Computed values

Q: What does LDA give for tetragonal CaCu2S4Si (I-42m)?
A: The compression modulus is 70 GPa.

Q: What does r2SCAN give for BaIr (P63/mmc) (remark: doubtful)?
A: The electrical resistivity at 300 K is 9 μΩ·cm.

Task: estimate the HSE06 result for tetragonal AlAu3Pd4 (I4/mmm).
Answer: average DOS within approximately ±0.2 eV of the Fermi level 0.151 states/eV per atom

Q: What does optB88-vdW give for rhombohedral GaSbSnTe4 (R3m)?
A: The average DOS within approximately ±0.2 eV of the Fermi level is 0.366 states/eV per atom.

Q: What does r2SCAN give for cubic GaNiPdZr (F-43m) (on the lattice of ZrPdNiSn)?
A: The average DOS within approximately ±0.2 eV of the Fermi level is 0.734 states/eV per atom, the average band velocity magnitude at EF is 3.735 10⁵ m/s and the maximum site-projected spin moment is 0.000 μB.

Task: estimate the HSE06 result for tetragonal GePbSe2 (P4/nmm).
Answer: calculated energy band gap 0.7 eV

Task: estimate the PBEsol result for Ru2NiAl3 (P-3m1).
Answer: lowest zone-center optical phonon frequency (negative if imaginary) 187.2 cm^-1

Q: What does PBEsol give for Mg3Mn2HgTe6 (P3m1) (remark: not the ground state)?
A: The lowest zone-center optical phonon frequency (negative if imaginary) is 16.83 cm^-1.

Q: What does PET-OMAD-S (machine-learned potential) give for MgHgGe2As4 (I-4) (+2.4% uniaxial strain along [001])?
A: The cell volume per atom is 25 Å3/atom.

Task: estimate the r2SCAN result for Ti2MoAl (Fm-3m) (remark: without LO-TO splitting).
Answer: top zone-centre optical mode 342 cm^-1

Task: estimate the PET-OMAD-S (machine-learned potential) result for tetragonal As4CuSiSnZn (I-4).
Answer: compression modulus 69 GPa

Q: What does r2SCAN give for rhombohedral Na3S3SeV (R3m) (on the lattice of Ag3VS3Se)?
A: The lowest zone-center optical phonon frequency (negative if imaginary) is -107.5 cm^-1.

Task: estimate the r2SCAN result for orthorhombic Bi2O2S (bismuth oxysulfide) (Pnnm).
Answer: cell volume per atom 18 Å3/atom

Task: estimate the r2SCAN+rVV10 result for cubic NbS4Tl3 (I-43m).
Answer: cell volume per atom 28 Å3/atom

Q: What does PET-MAD-S 1.6 (machine-learned potential) give for tetragonal GeTa2 (I4/mmm) (on the lattice of Ta2Sn) (remark: without LO-TO splitting)?
A: The top zone-centre optical mode is 152 cm^-1.

Q: What does r2SCAN give for Sr2CuO2Br (R-3m)?
A: The C33 is 79.98 GPa, the C44 is 17.03 GPa, the Voigt-Reuss-Hill Poisson ratio ν_VRH is 0.332, the aggregate compressional wave velocity VP is 4.275 km s⁻¹, the transverse sound velocity vt of the polycrystalline aggregate is 2.142 km s⁻¹ and the ΘD (elastic) is 253.8 K.

Task: estimate the HSE06+D3(BJ) result for trigonal BrClV (P3m1) (remark: not the ground state).
Answer: cell volume per atom 23 Å3/atom

Task: estimate the PBEsol result for orthorhombic Al3N4Sc (Amm2) (-0.8% uniaxial strain along [010]).
Answer: cell volume per atom 11 Å3/atom

Measurements on Al2Ru (Fddd) find a density of 6.206 g/cm³ (X-ray) and a = 4.715 Å (on the paper's own axes).
Task: estimate the r2SCAN result for C54 Al2Ru.
Answer: theoretical density 6.250 g/cm3, mean nearest-neighbour (NN) spacing 2.569 Å, a 4.704 Å, b 7.977 Å, cell length c 8.782 Å and shortest Ru nearest-neighbor distance 2.569 Å

Task: estimate the r2SCAN result for hexagonal CoMoN2 (P63mc) (remark: doubtful).
Answer: compression modulus 257 GPa

Task: estimate the PET-OMat-S+D3(BJ) (machine-learned potential) result for RbAgS (P63/mmc) (remark: without LO-TO splitting).
Answer: top zone-centre optical mode 204 cm^-1

Task: estimate the r2SCAN result for cubic AuCaSbSr (F-43m) (on the lattice of SrCaAuBi).
Answer: calculated energy band gap 0.8 eV

Q: What does WC give for hexagonal Ru3W (P63/mmc) (remark: doubtful: it includes the strain energy of another functional's geometry)?
A: The formation energy is -0.1 eV/atom.

Task: estimate the PET-OMat-S (machine-learned potential) result for cubic PtRuZnZr (F-43m).
Answer: formation energy -0.6 eV/atom

Q: What does r2SCAN give for tetragonal InN4Sc2Y (P4/mmm) (+1% biaxial strain in the (001) plane)?
A: The a is 4.705 Å, the cell length c is 4.639 Å, the theoretical density is 5.653 g/cm3, the mean nearest-neighbour (NN) spacing is 2.319 Å, the smallest first-neighbour distance of indium is 2.319 Å and the maximum first-shell bond length around indium is 2.353 Å.

Q: What does LDA give for SnSTe (P63mc) (+1% uniaxial strain along [1-100])?
A: The calculated energy band gap is 0.0 eV.

Q: What does PBEsol give for trigonal Fe3SiTi2 (P-3m1)?
A: The aggregate compressional wave velocity VP is 7.796 km s⁻¹, the transverse sound velocity vt of the polycrystalline aggregate is 4.494 km s⁻¹ and the ΘD (elastic) is 657.3 K.

Task: estimate the PBEsol result for tetragonal Ba2In2O5 (barium indate) (P4/mmm) (remark: doubtful: the gap is so narrow that the bands may be inverted).
Answer: electron band mass 0.17 m_0

Task: estimate the PET-OMat-S (machine-learned potential) result for tetragonal Y3Zn (P4/mmm) (remark: without LO-TO splitting).
Answer: top zone-centre optical mode 137 cm^-1

Task: estimate the SOGGA result for hexagonal NbZr2 (P6/mmm) (on the lattice of HfZr2).
Answer: average DOS within approximately ±0.2 eV of the Fermi level 1.366 states/eV per atom and average band velocity magnitude at EF 3.221 10⁵ m/s

Task: estimate the PBEsol result for trigonal C2LaNY2 (P-3m1).
Answer: average DOS within approximately ±0.2 eV of the Fermi level 1.087 states/eV per atom

Q: What does PBEsol give for monoclinic NP3Pt2 (P21)?
A: The cell volume per atom is 14 Å3/atom.